DFT results

DFT (PBE) predicts that Ta4B2N3 (P-6m2) has a ΔH$_f$ of -0.92 eV atom⁻¹. r2SCAN+U gives MoZrI$_2$Cl$_5$ (Pc, no. 7) an average volume per atom of 35.7 Å^3/atom. DFT (PBE) predicts that Ac$_2$Sc$_2$SrO$_7$ (I4/mmm, no. 139) has an average volume per atom of 15.1 Å^3/atom. r2SCAN meta-GGA predicts that FeNiO$_3$ (R3, no. 146) has a largest site-resolved magnetic moment of 3.70 Bohr magnetons, a magnetisation μ$_{0M}$ of 0.50 T and a min(E$_{non}$-FM) − E$_{FM}$ of -183 meV per magnetic atom. r2SCAN meta-GGA gives PbF2 (Fm-3m) a mass density of 7.85 g/cc and an E$_{coh}$ of 4.08 eV atom⁻¹. Measurements on it find a density of 7.79 g/cm³ (fluorite, 300 K, X-ray density). Measurements on PbF2 (phase not stated) find a cohesive energy of 3.51 eV per atom (heats of formation). r2SCAN+U gives NiTiO3 (Imm2) an average volume per atom of 10.6 Å^3/atom. In the lab, NiTiO3 (R-3) shows a volume of 10.08 Å³/atom (diffraction). r2SCAN meta-GGA gives Ni$_3$Fe$_2$Na (P6/mmm, no. 191) a ΔH$_f$ of 0.20 eV atom⁻¹. DFT (PBE) predicts that AlIr$_2$Li (Fm$\bar{3}$m, no. 225) has an elastic shear modulus of 87 GPa and an E-modulus of 227 GPa.